Ac2 Na1 Os1 Se6 (space group Fm-3m)
functional: PET-OMat-S (machine-learned potential)
lowest optical phonon at the zone centre (negative if imaginary): -91.85 cm⁻¹

CH3Cl (space group Cmc21), at 1.5 GPa
functional: HSE06+D3
computed band gap: 7.31 eV

Lu2 S2 Te1 (space group Immm)
functional: hybrid DFT (HSE06)
formation energy: -2.04 eV per atom

Ga5 Ni2 Rh1 Ru2 (space group R-3m)
functional: SevenNet-l3i5 (machine-learned potential)
shear modulus (Hill average): 21.18 GPa
Young's modulus (Hill average): 61.07 GPa
elastic constant C11: 217.7 GPa
elastic constant C12: 153.4 GPa
elastic constant C13: 150.1 GPa
elastic constant C33: 220.4 GPa

Ag9 Al5 Zn1 (space group R3)
functional: PET-OMAD-S (machine-learned potential)
volume: 17.5 Å³ per atom

S1 Se1 Sn1 Zn1 (space group P63mc), (0001) in-plane biaxial strain of +1%
functional: r2SCAN+rVV10
lattice constant a: 3.965 Å
lattice constant c: 15.56 Å
density: 4.626 g/cm³
mean distance to the nearest neighbour: 2.498 Å
shortest distance from Sn to its first shell of neighbours: 2.626 Å
longest distance from Sn to its first shell of neighbours: 2.794 Å

Ga4 Mn5 Zn1 (space group P4/mmm), +2.4% (001) biaxial strain, out-of-plane dimension fixed
functional: DFT (PBEsol)
remark: doubtful
energy relative to the unstrained cell: 14.33 meV/atom

ZnHgS2 (space group P21/m)
functional: DFT (LDA)
remark: doubtful: it includes the strain energy of another functional's geometry
formation energy: -0.42 eV per atom

Al1 Ni7 (space group P2/m)
functional: DFT (r2SCAN)
density of states within about 0.2 eV of the Fermi level: 1.006 states/eV per atom
spin polarisation near the Fermi level: -66.00 %
largest spin moment on one atom: 0.773 μB

ε-Ag3Sn (space group Pmmn)
functional: hybrid DFT (HSE06)
volume: 19.1 Å³ per atom
measured: volume = 18.49 Å³/atom (diffraction)

Hg1 Pb3 S2 Se2 (space group R3m)
functional: SevenNet-0 (machine-learned potential)
remark: without LO-TO splitting
highest zone-center phonon: 231 cm⁻¹

Cu1 Ga2 In1 O4 (space group P-6m2)
functional: MACE-MPA-0 (machine-learned potential)
formation energy: -1.50 eV per atom

Mg2Cd2S3Te (space group R3m)
functional: DFT (PBEsol)
remark: without LO-TO splitting
highest zone-center phonon: 373 cm⁻¹

Na1 Sc1 Te2 (space group P63/mmc)
functional: PET-OMAD-S (machine-learned potential)
volume: 28.4 Å³ per atom

Co1 Hf1 Mo1 Ti1 (space group P4mm)
functional: PBEsol+SOC
remark: doubtful
magnetic moment: 0.07 μB per atom

Hg1 S1 Te3 Zn3 (space group R3m)
functional: Stillinger-Weber (force field)
elastic constant C44: 20.66 GPa
Poisson's ratio (Hill average): 0.344
longitudinal speed of sound in a polycrystal: 3.868 km/s
transverse speed of sound in a polycrystal: 1.887 km/s
elastic Debye temperature: 210.1 K